Computed values

Compound  Symmetry  Case  Theory  Remark  Result  measured
tetragonal YCd₄BiO₄  #123  -  PBE  -  Hill-averaged shear modulus GH 20.01 GPa; Hill-averaged Young's modulus 54.71 GPa; second-order elastic constant C11 98.29 GPa; second-order elastic constant C12 82.20 GPa; second-order elastic constant C13 46.14 GPa; second-order elastic constant C33 86.28 GPa  -
monoclinic ordered Ga₀.₅In₀.₅As₀.₂₅Sb₀.₇₅  #6  -  MACE-MPA-0 (machine-learned potential)  -  Hill-averaged shear modulus GH 21.48 GPa; Hill-averaged Young's modulus 55.62 GPa; Poisson's ratio from the Hill-averaged bulk and shear moduli 0.295; empirically estimated Vickers hardness 3.243 GPa; longitudinal wave speed cL in a polycrystal 3.722 km/s; polycrystalline transverse sound velocity 2.007 km/s  -
Pb2SSeTe2  C2/m  -  SevenNet-0 (machine-learned potential)  -  Hill-averaged shear modulus GH 5.86 GPa; Hill-averaged Young's modulus 15.07 GPa; Poisson's ratio from the Hill-averaged bulk and shear moduli 0.287; longitudinal wave speed cL in a polycrystal 1.849 km/s; polycrystalline transverse sound velocity 1.011 km/s; Debye temperature ΘD from the average sound velocity 100.1 K  -
rhombohedral ScAlO₃  #161  -  SevenNet-0 (machine-learned potential)  -  Hill-averaged shear modulus GH 94.49 GPa; Hill-averaged Young's modulus 242.1 GPa; second-order elastic constant C11 352.6 GPa; second-order elastic constant C12 160.7 GPa; second-order elastic constant C13 106.5 GPa; second-order elastic constant C33 247.4 GPa  ScAlO3 (perovskite, Pnma): shear modulus 140 GPa (isotropic aggregate value)
InAl2Sb3  I-4m2  -  PET-OMAD-S (machine-learned potential)  -  Hill-averaged shear modulus GH 24.99 GPa; Hill-averaged Young's modulus 63.67 GPa; second-order elastic constant C11 86.81 GPa; second-order elastic constant C12 19.04 GPa; second-order elastic constant C13 35.60 GPa; second-order elastic constant C33 68.13 GPa  -
AlN  -  at 10 GPa  LAK  -  Hill-averaged shear modulus GH 140.7 GPa; Hill-averaged Young's modulus 354.4 GPa; second-order elastic constant C11 459.2 GPa; second-order elastic constant C12 171.6 GPa; second-order elastic constant C13 133.4 GPa  AlN (P63mc) at ambient pressure: shear modulus 126 GPa (ceramic, hot-pressed), Young's modulus 310 GPa (ceramic, 99.8% purity), C11 410 GPa, C12 149 GPa, C13 99 GPa
tetragonal MnFe₅Ni₆  #123  -  MEAM (force field)  -  Hill-averaged shear modulus GH 69.41 GPa; Hill-averaged Young's modulus 184.1 GPa; second-order elastic constant C11 324.3 GPa; second-order elastic constant C12 87.35 GPa; second-order elastic constant C13 113.2 GPa; second-order elastic constant C33 309.6 GPa  -
orthorhombic ZrHfMn  #74  -  SevenNet-0 (machine-learned potential)  -  Hill-averaged shear modulus GH 22.97 GPa; Hill-averaged Young's modulus 65.45 GPa  -
monoclinic CSi₉  #8  -  PET-OMat-S (machine-learned potential)  -  Hill-averaged shear modulus GH 65.63 GPa; Hill-averaged Young's modulus 160.8 GPa; Poisson's ratio from the Hill-averaged bulk and shear moduli 0.226; empirically estimated Vickers hardness 9.910 GPa; longitudinal wave speed cL in a polycrystal 8.705 km/s; polycrystalline transverse sound velocity 5.183 km/s  -
hexagonal TiCu  #187  -  EAM (force field)  doubtful: it relaxed to a cell whose proportions differ from the given one's by over 8%  Hill-averaged shear modulus GH 33.44 GPa; Hill-averaged Young's modulus 89.95 GPa; second-order elastic constant C11 137.1 GPa; second-order elastic constant C12 93.71 GPa; second-order elastic constant C13 55.81 GPa; second-order elastic constant C33 184.6 GPa  TiCu (amorphous): Young's modulus 100 GPa
cubic S  #221  -  PET-OMat-S (machine-learned potential)  -  Hill-averaged shear modulus GH 23.62 GPa; Hill-averaged Young's modulus 65.17 GPa; second-order elastic constant C11 136.4 GPa; second-order elastic constant C12 67.18 GPa; second-order elastic constant C44 18.21 GPa; Poisson's ratio from the Hill-averaged bulk and shear moduli 0.380  S (Fddd): Young's modulus 19.5 GPa; S (amorphous, glassy): Poisson's ratio 0.379 (273 K); S (orthorhombic, Fddd): shear modulus 5.3 GPa (single crystal, 298 K, isotropic average)
GaP  -  -  GFN1-xTB (tight binding)  -  Hill-averaged shear modulus GH 39.16 GPa; Hill-averaged Young's modulus 98.72 GPa; second-order elastic constant C11 105.3 GPa; second-order elastic constant C12 50.38 GPa; second-order elastic constant C44 49.67 GPa; Poisson's ratio from the Hill-averaged bulk and shear moduli 0.261  shear modulus 56.5 GPa, Young's modulus 140 GPa, C11 141.2 GPa (zincblende, single crystal, 300 K, n-type, 1-8e16 cm-3), C12 62.5 GPa (cubic, single crystal), C44 70.47 GPa (single crystal, 300 K), Poisson's ratio 0.244 (isotropic average of measured elastic constants)
monoclinic ordered MgSnS₁.₅Se₀.₅  #8  -  SevenNet-l3i5 (machine-learned potential)  -  Hill-averaged shear modulus GH 18.82 GPa; Hill-averaged Young's modulus 47.26 GPa; Poisson's ratio from the Hill-averaged bulk and shear moduli 0.255; longitudinal wave speed cL in a polycrystal 3.684 km/s; polycrystalline transverse sound velocity 2.112 km/s; Debye temperature ΘD from the average sound velocity 246.8 K  -
monoclinic TaNb₂CuAl₇  #8  -  PET-OMAD-S (machine-learned potential)  -  Hill-averaged shear modulus GH 75.76 GPa; Hill-averaged Young's modulus 189.8 GPa  -
tetragonal MgAl  #123  -  PET-MAD-S 1.6 (machine-learned potential)  -  Hill-averaged shear modulus GH 36.39 GPa; Hill-averaged Young's modulus 89.66 GPa; second-order elastic constant C11 108.9 GPa; second-order elastic constant C12 26.72 GPa; second-order elastic constant C13 31.23 GPa; second-order elastic constant C33 105.3 GPa  -
Ga3V3As8  P-6  -  SevenNet-0 (machine-learned potential)  -  Hill-averaged shear modulus GH 9.65 GPa; Hill-averaged Young's modulus 24.78 GPa; second-order elastic constant C11 35.20 GPa; second-order elastic constant C12 17.53 GPa; second-order elastic constant C13 11.57 GPa; second-order elastic constant C33 25.12 GPa  -